Calculated properties

F7 Ir1 Te1 (C2/m, no. 12)
functional: r2SCAN+rVV10
volume: 16.3 Å³/atom

ZrCu3 (P21/c), no spin
functional: r2SCAN
volume: 14.1 Å³/atom

Cu1 O5 Sr4 (P2/m, no. 10)
functional: r2SCAN
volume: 15.7 Å³/atom

F8 Pd1 Zr1 (P21/c, no. 14)
functional: r2SCAN+rVV10
volume: 11.7 Å³/atom

Mg1 Ru5 (C2/m, no. 12)
functional: r2SCAN
volume: 14.7 Å³/atom

Ba1 Cr2 S5 Sn1 (P-1, no. 2)
functional: r2SCAN
volume: 25.3 Å³/atom

Al1 Li1 Mn3 O8 (R-3m, no. 166)
functional: HSE06
volume: 9.9 Å³/atom

Cs2CoFe2O6 (Cm)
functional: HSE06
volume: 19.6 Å³/atom

C1 O3 Sr1 (C2/c, no. 15)
functional: r2SCAN
volume: 13.4 Å³/atom
measured: C1 O3 Sr1 (Pnma): volume = 12.84 Å³/atom (diffraction)

BaAlO2(O2) (C2221)
functional: r2SCAN
volume: 14.3 Å³/atom

Cr7 N1 (P4/mmm, no. 123)
functional: r2SCAN
volume: 13.5 Å³/atom

Hg1 O3 Re1 (P4mm, no. 99)
functional: r2SCAN+rVV10
volume: 15.4 Å³/atom

Co1 Cr1 Ir1 Pd1 Pt1 Zn3 (P4/nmm, no. 129)
functional: r2SCAN
volume: 13.5 Å³/atom

Hf2 O6 Te1 (P21/c, no. 14)
functional: r2SCAN+rVV10
volume: 12.3 Å³/atom

ClF·HF (P21, no. 4)
functional: rev-vdW-DF2
volume: 16.1 Å³/atom

Cu2 Li2 O3 (C2, no. 5)
functional: r2SCAN+U
volume: 9.6 Å³/atom